DFT results

[PW91+U] AlCuSiSe4 in I-4: calculated smallest direct gap = 2.015 eV
[DFT-LDA] lanthanum cobalt manganese oxide La2CoMnO6 in Fm-3m: formation energy = -2.79 eV/atom
[DFT (PBEsol)] Sr2CrWO6 in Fm-3m: magnetic moment = 0.20 μB/atom
[DFT (PBEsol)] 21R-SiC in R3m, +1.5% uniaxial strain along [1-100]: electron effective mass = 0.43 m_e [measured: unstrained SiC (phase not stated): electron mass = 0.6 m_e (mean value)]
[PET-OMAD-S (machine-learned potential)] B1 PbSe, -3% uniaxial strain parallel to [111]: volume = 28.3 Å³/atom [measured: unstrained PbSe (Fm-3m): volume = 28.45 Å³/atom (120 K, diffraction)]
[r2SCAN meta-GGA] α-V2Zn3O8, +1.6% (100) biaxial strain: volume = 11.3 Å³/atom
[DFT-LDA] lanthanum yttrium scandium oxide La2YScO6 in Amm2, 15 GPa (remark: doubtful): hole mass (harmonic mean over directions) = 1.176 m_e
[r2SCAN meta-GGA] tantalum germanide TaGe2 in I4/mmm, +3% uniaxial strain parallel to [100]: calculated band gap = 0.00 eV [measured: unstrained TaGe2 (C40, P6222): band gap = 0 eV (a metal, no gap)]
[DFT (PBE)] Hf4Si3Ge in P2/m: formation energy = -0.45 eV/atom
[DFT (PBEsol)] Pb5Ge11 in P3m1, on the lattice of Sn5Ge11: density of states within about 0.4 eV of the Fermi level = 0.217 states/eV per atom
[r2SCAN+rVV10] PbBr2 in Cmce (remark: doubtful: a label or description may not fit the structure that was computed): lattice constant a = 4.459 Å, lattice constant b = 7.526 Å, lattice constant c = 12.89 Å, density = 5.636 g/cm³, mean distance to the nearest neighbour = 3.038 Å [measured: PbBr2 (orthorhombic, Pnma): density = 6.69 g/cm³ (298 K)]
[WC] CuBaTeF in P4/nmm: electron effective mass = 0.32 m_e
[HSE06@PBE] ordered SnSe0.5S1.5, sheet: calculated band gap = 1.94 eV
[DFT (PBE)] ordered Hf0.25Zr0.75S2 in Amm2: hole mass (harmonic mean over directions) = 0.383 m_e
[DFT (PBEsol)] Na2SiO3 in Cmc2_1, +1% (010) biaxial strain (remark: doubtful): hole mass (harmonic mean over directions) = 3.212 m_e
[DFT-LDA] SnHgTeSe, sheet, +1.5% uniaxial strain in its plane, at right angles to a shortest lattice vector, other dimensions held (remark: doubtful): work function = 5.01 eV